How well do first-principles methods describe TbNi2B2C (I4/mmm)?

Lattice constant a: calculated: GGA-PBEsol 3.489 Å | expt.: 3.56 Å (298 K); 3.554 Å (295 K, neutron diffraction)
Lattice constant c: calculated: GGA-PBEsol 10.31 Å | expt.: 10.45 Å (90 K); 10.435 Å (295 K, neutron diffraction); 10.448 Å (diffraction); 10.463 Å (diffraction)
Volume: calculated: MACE-MPA-0 (machine-learned potential) 10.93 Å³/atom; PET-OMat-S (machine-learned potential) 10.91 Å³/atom; GGA-PBEsol 10.48 Å³/atom; r²SCAN 10.77 Å³/atom | expt.: 10.96 Å³/atom (diffraction)